Simulation summary

crystal & symmetry & case & functional & mean atomic volume [Å^3/atom] & measured \\
\hline
Sc2V3F15 & Pmm2, no. 25 & - & r²SCAN+U & 15.8 & - \\
HfZrAsTe2 & R3m, no. 160 & - & r²SCAN+rVV10 & 26.0 & - \\
L21 Ti2FeAl & - & - & PBE & 14.9 & - \\
B2 PtAl & - & without spin polarization & PBE & 14.8 & - \\
V2Rh6B & Fm-3m, no. 225 & - & r2SCAN & 13.1 & - \\
Rb2CuTaS4 & Fddd & - & r²SCAN+rVV10 & 27.3 & volume 28.19 Å³/atom (diffraction) \\
Rb2Ba4S5 & P2/m, no. 10 & - & r²SCAN+rVV10 & 36.7 & - \\
Fe3Sb2O10 & C2 & - & r²SCAN+U & 10.8 & - \\
Zr5AgSb3 & P6_3/mcm, no. 193 & - & r2SCAN & 21.4 & - \\
LiNiIrO4 & Imma, no. 74 & - & r²SCAN+U & 10.8 & - \\
orthorhombic perovskite KCaF3 & - & - & r2SCAN & 16.5 & - \\
TiCoGa & Pnma & - & PBE & 14.0 & - \\
ZrTl & I4/mcm & - & r2SCAN & 23.3 & - \\
CsTl4Cl5 & Cmmm, no. 65 & - & PBE & 34.3 & - \\
B4CS4 & I-4, no. 82 & - & r2SCAN & 11.3 & - \\
CaLaRu2Rh2 & Imm2, no. 44 & - & r2SCAN & 18.4 & - \\
LiNi4CuSi2 & P4/mmm, no. 123 & - & r2SCAN & 10.5 & - \\
Na2AgBiO4 & P2/c, no. 13 & - & r2SCAN & 13.5 & - \\
Fe2V4O13 & P-1, no. 2 & - & PBEsol & 18.8 & Fe2V4O13 (P21/c): volume 14.66 Å³/atom (diffraction) \\
Ni4Ga5 & R-3m & - & PBE & 13.4 & - \\
Y3Rh & Pnma, no. 62 & - & PBE & 27.2 & - \\
LiBe5H11 & C222_1, no. 20 & - & r2SCAN & 8.2 & - \\
BaPdSi3 & I-4m2, no. 119 & - & r2SCAN & 19.8 & - \\
Na3GaTiO5 & Pna2_1, no. 33 & - & r²SCANh & 13.9 & - \\
Y4MgNi2BiF & I4/mcm, no. 140 & - & r2SCAN & 21.9 & - \\
Sr2CoGa2O7 & P-42_1m, no. 113 & - & HSE06 & 14.7 & - \\
La3SbSe3 & C2, no. 5 & - & r²SCAN+rVV10 & 28.0 & - \\
RbAuO & I4/mmm, no. 139 & - & r2SCAN & 24.1 & - \\
Sr6WMoO12 & R-3, no. 148 & - & r2SCAN & 16.0 & - \\
Y4Mg2Se3S5 & Cm, no. 8 & - & r2SCAN & 25.9 & - \\
SbAsBr5F3 & P1, no. 1 & - & r²SCAN+rVV10 & 27.5 & - \\
WSeS & Pnma & - & r²SCAN+rVV10 & 19.8 & - \\